First-principles data

According to DFT-PBE, Ni₅PdPt₃Fe₃ in Pm, no. 6 (+0.5% uniaxial strain parallel to [100]) has a net magnetic moment of 1.18 μB per atom.
At the HSE06@PBE level, ZnPtO₂ in P4/nmm, no. 129 ((001) plane strained biaxially by -0.75%) shows a calculated band gap of 2.24 eV.
According to rev-vdW-DF2, a two-dimensional (2D) nanosheet of SnGeTe₂ has an electron affinity of 3.97 eV.
At the DFT (r2SCAN) level, wurtzite InSb in P63mc (started as wurtzite) shows a density of 5.571 g/cm³, a mean distance to the nearest neighbour of 2.838 Å, a lattice constant a of 4.625 Å, a lattice constant c of 7.614 Å and a shortest distance from In to another atom of 2.838 Å. When InSb (P63mc) is measured, a = 4.571, c = 7.522 Å (nanostructure, X-ray diffraction). When InSb (zincblende, F-43m) is measured, the density is 5780 kg/m³ (298 K).
According to DFT-PBEsol, cubic barium zirconate in Pm-3m, no. 221 (input structure in space group R3m) has a volume of 14.6 Å³ per atom. As measured, it has a volume of 14.73 Å³/atom (diffraction).
At the DFT (r2SCAN) level, Ba2TiZrO6 in P4/mmm (+2% uniaxial strain along [100]) shows a volume of 13.9 Å³ per atom.
According to MACE-MPA-0+D3(BJ) (machine-learned potential), ZrSn₃Se₈ in P-3m1, no. 164 has an elastic constant C44 of 8.31 GPa and a Poisson's ratio (Hill average) of 0.224.
According to vdW-DF-cx, SnZrSr₂O₆ in I4/m, no. 87 has a calculated smallest direct gap of 3.969 eV.
At the DFT-PBEsol level, NaAlSi in P4/nmm (+1.5% uniaxial strain along [001]) shows a calculated band gap of 0.00 eV. As measured, unstrained NaAlSi (P4/nmm) has a band gap of 0 eV (a metal, no gap).
According to DFT-PBE, CdMg₂PAs in P3m1, no. 156 (+2.4% biaxial (0001) strain at constant perpendicular cell length) has a mean distance to the nearest neighbour of 2.724 Å, a shortest distance from Cd to its first shell of neighbours of 2.697 Å and a longest distance from Cd to its first shell of neighbours of 2.723 Å.
According to DFT-PBE, WHfO₄ in Pc, no. 7 has a mean distance from the W site to its 5 nearest neighbours of 2.004 Å.
According to DFT-PBEsol, Sn₃Ge₃N₈ in R3, no. 146 ((0001) plane strained biaxially by -1.6%) has a lattice constant a of 9.896 Å, a lattice constant c of 6.294 Å, a density of 6.402 g/cm³, a mean distance to the nearest neighbour of 1.889 Å, a shortest distance from Sn to its first shell of neighbours of 1.983 Å and a longest distance from Sn to its first shell of neighbours of 2.038 Å.
At the DFT (r2SCAN) level, AlBN₂ in P-4m2, no. 115 ((001) plane strained biaxially by -2.4%) shows a volume of 7.8 Å³ per atom.
At the PBE+D3(BJ) level, Zn10SSe8Te in Cm (remark: doubtful: it includes the strain energy of another functional's geometry) shows a formation energy of -0.64 eV per atom.
According to DFT-PBEsol, OsFeSr₂O₆ in P4/mmm, no. 123 (ordering with P4/mmm symmetry, 33% of pairs unlike) (remark: doubtful) has a net magnetic moment of 0.48 μB per atom.
According to MACE-MPA-0 (machine-learned potential), VTi₄CN₄ in R3m, no. 160 has a formation energy of -1.49 eV per atom.
According to PET-OMat-S (machine-learned potential), Eu₂STe in P4/mmm, no. 123 has an elastic constant C44 of 18.94 GPa, a Poisson's ratio (Hill average) of 0.221, a longitudinal speed of sound in a polycrystal of 3.524 km/s, a transverse speed of sound in a polycrystal of 2.109 km/s and an elastic Debye temperature of 221.8 K.
According to DFT-PBEsol, VTaS₅ in Amm2, no. 38 has a density of states within about 0.2 eV of the Fermi level of 0.611 states/eV per atom, a spin polarisation near the Fermi level of 29.91 % and a largest spin moment on one atom of 0.920 μB.
According to DFT (LDA), Zr2CN in P-3m1 has a density of states within about 0.4 eV of the Fermi level of 0.231 states/eV per atom.
At the DFT-PBE level, Co4GeP in P-6m2 shows a lattice constant a of 3.902 Å, a lattice constant c of 4.992 Å, a density of 8.562 g/cm³ and a mean distance to the nearest neighbour of 2.316 Å.
According to DFT-PBEsol, nickel trialuminide in R-3m, no. 166 has a volume of 14.2 Å³ per atom.
According to DFT-PBE, Ru₆GeSi in P4/mmm, no. 123 has a net magnetic moment of 0.15 μB per atom.
According to SevenNet-0 (machine-learned potential), PbSrGe₂O₆ in P4/mmm, no. 123 has a formation energy of -1.79 eV per atom.
According to DFT-PBEsol, MnNi in Amm2, no. 38 (under an applied pressure of 15 GPa) has a volume of 10.0 Å³ per atom. As measured, MnNi (P4/mmm) at ambient pressure has a volume of 11.89 Å³/atom (diffraction).